- rhombohedral Hf2TiSe6 (R-3), (0001)-plane biaxial strain: -1.5%: rVV10 volume per atom 24.2 Å3/atom
- CaIrSn (P4/nmm): rev-vdW-DF2 volume per atom 23.5 Å3/atom
- rhombohedral Li2MgHgF6 (R3): MACE-MPA-0 (machine-learned potential) volume per atom 11.9 Å3/atom
- Sr2PbO4-type Cd2SnO4, (100)-plane biaxial strain: +2.4%: r2SCAN meta-GGA volume per atom 13.0 Å3/atom [experiment: unstrained Cd2SnO4 (Pbam): volume 12.51 Å³/atom (diffraction)]
- tetragonal KBiHf2O6 (P4mm): r2SCAN meta-GGA volume per atom 14.3 Å3/atom
- trigonal MoVS2Se2 (P3m1): optB86b-vdW volume per atom 18.8 Å3/atom
- tetragonal Ti4RhAg (P4/mmm): MACE-MPA-0 (machine-learned potential) volume per atom 16.3 Å3/atom
- tetragonal LaAgOSe (P4/nmm): r2SCAN meta-GGA volume per atom 20.1 Å3/atom
- double perovskite NaLa2TaO6, (010)-plane biaxial strain: -1.6%: r2SCAN+SOC volume per atom 13.6 Å3/atom
- tetragonal AgMn2InTe4 (I-42m): DFT-LDA volume per atom 30.3 Å3/atom
- GaAl6As7 (R3m): PBEsol+D3(BJ) volume per atom 22.3 Å3/atom
- tetragonal Ti4NbCo5 (P4/mmm): r2SCAN+rVV10 volume per atom 13.5 Å3/atom
- orthorhombic WPd2 (Immm): r2SCAN-L volume per atom 15.1 Å3/atom
- orthorhombic ScZnRhO4 (Imma): r2SCAN+rVV10 volume per atom 11.2 Å3/atom
- cubic Au (Im-3m): OFR2 volume per atom 17.2 Å3/atom [experiment: Au (Fm-3m): volume 16.88 Å³/atom (293 K, diffraction)]
- Ba4AsSe2I (P2/m): rev-vdW-DF2 volume per atom 39.3 Å3/atom